Computed values

Pb5S3Se2 (space group R-3m), (11-20) surface, 6.3 Å film / DFT (r2SCAN) / average nearest-neighbor distance ⟨d_NN⟩: 2.756 Å / separation of the film's two opposite outermost atomic planes: 4.221 Å / min. internuclear distance: 2.583 Å
ilmenite-type magnesium metastannate / DFT (PBE) / average volume per atom: 11.7 A^3/atom
ordered In0.5Ga0.5As (010) surface (space group Cm), 8.3 Å thick / DFT (PBEsol) / VBM depth below vacuum: 4.96 eV
SnGe2 (space group P-3m1), B on the Ge site (B_Ge) (next to 4 Ge), substitution level 1/16 / DFT (PBE) / density of electronic states g(E) within roughly 0.4 eV on either side of the Fermi level: 0.141 states/eV per atom
YPt2Si2 (100) surface (space group P4/nmm), 8.4 Å thick / rev-vdW-DF2 (remark: doubtful) / density of electronic states g(E) within roughly 0.2 eV on either side of the Fermi level: 0.343 states/eV per atom
LaTi2TaO8 (100) surface (space group I-4m2), 7.1 Å thick / DFT (PBE) / electron affinity: 3.69 eV
FeCoB2 (100) surface (space group Pmn21), 6.0 Å thick / DFT (PBE) / density of electronic states g(E) within roughly 0.2 eV on either side of the Fermi level: 0.639 states/eV per atom / DOS spin polarization near E_F: -48.02 % / largest local spin magnetic moment μ_spin: 1.839 Bohr magnetons
gallium(II) sulfide, two-dimensional structure / hybrid DFT (HSE06) / VBM depth below vacuum: 6.72 eV
In2NP (space group R3m), (11-20) surface, 7.6 Å film / DFT (PBEsol) / γ_surf: 0.57 J/m²
In3P2Sb (space group P3m1) / DFT (PBEsol) (remark: without LO-TO splitting) / ω_max(Γ): 309 1/cm [experiment: In3P2Sb (alloy, F-43m): highest zone-centre phonon = 295 cm⁻¹ (film, room-temperature Raman scattering)]
MoReS2Te2 (space group Imm2), neutral Re vacancy (V_Re), pure-element reservoirs, 24-atom supercell / optB88-vdW (remark: doubtful: it includes the strain energy of another functional's geometry) / formation enthalpy: 2.03 eV
cupric oxide (101) surface (space group P42/mmc), 15.1 Å thick / DFT-LDA (remark: doubtful: it includes the strain energy of another functional's geometry) / γ_surf: 0.94 J/m²